{"formula": "LiIO3", "sg": "P63", "lab value": "density 4.49 g/cm³", "xc": "r²SCAN+rVV10", "calculated density [g/cm³]": 4.67, "formation energy ΔEcp relative to the most competing phases [meV atom⁻¹]": -62, "energy of cohesion [eV atom⁻¹]": 3.38}
{"formula": "Ba₂CuO₂I", "sg": "Pmmn", "xc": "r²SCAN+rVV10", "net spin moment [μB/atom]": 0.00}
{"formula": "Ba₃Si₆O₁₂N₂", "sg": "P-3", "lab value": "optical gap 5.25 eV (powder, Tauc plot with exponent 1/2, diffuse reflectance)", "xc": "DFT (r2SCAN)", "theoretical electronic band gap [eV]": 5.33}
{"formula": "B2 OsSi(210)", "xc": "DFT (PBE)", "vacuum work function [eV]": 4.80}
{"formula": "Co2TiSi", "sg": "Fm-3m", "xc": "DFT (r2SCAN)", "atomic volume [A^3/atom]": 11.7}
{"formula": "CsAs₄O₆Cl(0001)", "sg": "P6/mmm", "xc": "HSE06, with the vacuum from r²SCAN+rVV10", "ionisation potential at the HSE06 level [eV]": 7.15, "HSE06 electron affinity of the most stable surface [eV]": 2.35}
{"formula": "Ga2HfI6", "sg": "P21/c", "xc": "hybrid DFT (HSE06)", "theoretical smallest direct band-gap energy Eg,dir [eV]": 2.35}
{"formula": "antiperovskite Ni₃CdN", "xc": "r²SCAN+rVV10", "net spin moment [μB/atom]": 0.00}
{"formula": "SnS doped to 10^19.7 cm⁻³ with sodium and grown at 300 °C with the anion chemical potential a fraction 1 of the way from the anion-poor to the anion-rich limit", "xc": "Our DFT code (r²SCAN)", "log10 of the free hole concentration p in cm⁻³": 19.74, "acceptor ionisation energy [eV]": 0.00141, "supersaturation expressed as a chemical potential difference [eV]": -0.114}
{"formula": "BaTiN₂", "sg": "P4/nmm", "xc": "DFT (r2SCAN)", "net spin moment [μB/atom]": 0.00}
{"formula": "K₂AsF₅", "sg": "Cmcm", "xc": "GW (G₀W₀@r²SCAN)", "theoretical electronic band gap [eV]": 8.96}
{"formula": "Pt/Ir(111) slab with an applied strain of +2%", "xc": "Our DFT code (PBE)", "d-band center [eV]": -2.58, "minimum site-exchange energy with the second layer [eV]": 0.51, "offset of OH above the linear scaling relation [eV]": 0.11, "overpotential for the oxygen reduction reaction [V]": 0.711, "HER overpotential [V]": 0.18}
{"formula": "PdPt₅Sn₂(103)", "sg": "I4mm", "xc": "RPBE", "energy of oxygen adsorption with the revised Perdew–Burke–Ernzerhof (RPBE) functional [eV]": 1.32}
{"formula": "TiP-type ZrAs", "lab value": "volume 20.16 Å³/atom (diffraction)", "xc": "DFT (r2SCAN)", "atomic volume [A^3/atom]": 20.5}
{"formula": "PrPdP(10-12)", "sg": "P6₃/mmc", "xc": "DFT (r2SCAN)", "surface energy per unit area [J m-2]": 1.09}
{"formula": "LiGeBr₃", "sg": "R-3", "xc": "r²SCAN+rVV10", "atomic volume [A^3/atom]": 26.5}
{"formula": "ZrIrZn", "sg": "Pnma", "xc": "DFT (r2SCAN)", "atomic volume [A^3/atom]": 17.1}
{"formula": "ZrBe₂(10-11)", "sg": "P6/mmm", "xc": "DFT (r2SCAN)", "vacuum work function [eV]": 3.68}
{"formula": "W₄TcP₅", "sg": "P-6m2", "xc": "DFT (r2SCAN)", "net spin moment [μB/atom]": 0.00}
{"formula": "Si: the Si(001) surface with 2 As, 1 P and 1 H added, structure 9909cb", "xc": "Our DFT code (PBEsol)", "ΔE vs. initial structure [eV]": -4.19}
{"formula": "CaLa₂S₃F₂", "sg": "R-3m", "xc": "DFT (r2SCAN)", "ΔHf [eV atom⁻¹]": -3.19}
{"formula": "OsPBr", "sg": "P2₁/c", "xc": "r²SCAN+rVV10", "net spin moment [μB/atom]": 0.00}
{"formula": "InAs at +1.2% strain", "xc": "VASP (HSE06, coarse mesh)", "bimolecular recombination coefficient B [10⁻¹⁰ cm³/s]": 0.410, "direct hole Auger coefficient Cp (log10) [cm⁶/s]": -27.49, "energy of the lowest X or L valley above the Γ valley [eV]": 1.19}
{"formula": "4H-SiC crystal grown at 2200 °C (anion share 0.8) with Al incorporated at 10^17 cm⁻³", "xc": "VASP (PBEsol with hybrid band edges)", "log10 of the free hole concentration p in cm⁻³": 15.06, "log₁₀ of the concentration of compensating charges in cm⁻³": 15.24, "log10 dopant solubility [cm^-3]": 20.33, "supersaturation expressed as a chemical potential difference [eV]": -2.23}
{"formula": "HO–Si–Si–H dimers at +1% strain", "xc": "DFT (PBE)", "combined strain and steric hindrance energy [eV per dimer]": 0.03, "ionization potential [eV]": 4.37}
{"formula": "MnOs", "sg": "Pm-3m", "xc": "DFT (r2SCAN)", "calculated density [g/cm³]": 15.13, "energy of cohesion [eV atom⁻¹]": 5.73, "DOS at EF [per eV per atom]": 0.431}
{"formula": "Li₂PdCl₆", "sg": "C2", "xc": "r²SCAN+rVV10", "theoretical smallest direct band-gap energy Eg,dir [eV]": 1.67}
{"formula": "GaAs doped to 10^17 cm⁻³ with zinc and grown at 1000 °C with the anion chemical potential a fraction 0.3 of the way from the anion-poor to the anion-rich limit", "xc": "VASP (PBEsol with hybrid band edges)", "log10 of the free hole concentration p in cm⁻³": 17.01, "log₁₀ of the concentration of compensating charges in cm⁻³": 14.37, "log10 dopant solubility [cm^-3]": 20.00, "supersaturation expressed as a chemical potential difference [eV]": -1.40}
{"formula": "Ag₂SiO₃(011)", "sg": "P2₁2₁2₁", "xc": "r²SCAN+rVV10", "semilocal electron affinity χ = E_vac − EC [eV]": 4.43, "depth of the valence band maximum below the vacuum level in semilocal DFT [eV]": 5.41}
{"formula": "Pt₅Au", "sg": "C2/m", "xc": "r²SCAN+rVV10", "atomic volume [A^3/atom]": 15.4}
{"formula": "Zn₃Te₂Br₂", "sg": "P-4m2", "xc": "r²SCAN+rVV10", "ΔHf [eV atom⁻¹]": -0.70}
{"formula": "ThNiAs2", "sg": "P4/nmm", "xc": "DFT (r2SCAN)", "atomic volume [A^3/atom]": 19.5}